Compound, Space group, Case, Method, Remark, top zone-centre optical mode [1/cm], expt.
ZrHf3CN3, I4mm, -, PET-OMat-S (machine-learned potential), without LO-TO splitting, 595, -
TaCuAg2Te4, P-42m, at 1.5 GPa, GGA-PBEsol, without LO-TO splitting, 214, -
In2Au2Ba, I4/mmm, -, r²SCAN, without LO-TO splitting, 135, -
SrAg2Zn2, I4/mmm, -, SevenNet-l3i5 (machine-learned potential), doubtful: it relaxed to a cell whose proportions differ from the given one's by over 8%; without LO-TO splitting, 163, -
In4N2PAs, I-4, -, r²SCAN, without LO-TO splitting, 510, -
Sn4AuAgCa6, I4/mmm, -, GGA-PBEsol, without LO-TO splitting, 210, -
Cu3Ta, Pm-3m, -, WC, without LO-TO splitting, 185, -
Sn3HfS3Se5, P3m1, -, rVV10, without LO-TO splitting, 300, -
L12 Fe3Ge, -, +0.8% biaxial strain in the (001) plane, SevenNet-l3i5 (machine-learned potential), without LO-TO splitting, 199, -
Au6BSn2, Fm-3m, -, GAM, without LO-TO splitting, 434, -
GaNaSiO4, I-4, -, LDA, without LO-TO splitting, 920, -
Al2AsSb, Pmn21, at 6 GPa, GGA-PBEsol, without LO-TO splitting, 391, -
GaTlCdSe2Te2, C2, -, GGA-PBEsol, without LO-TO splitting, 238, -
1T-PtS2, P-3m1, "+3% biaxial strain in the (10-10) plane, other dimensions held", rVV10, without LO-TO splitting, 307, "PtS2 (P-3m1): highest zone-centre phonon 343 cm⁻¹ (film, Raman)"
Au2La4O, I4/mmm, -, GGA-PBEsol, without LO-TO splitting, 351, -
RhFe5, C2/m, -, GGA-PBEsol, without LO-TO splitting, 313, -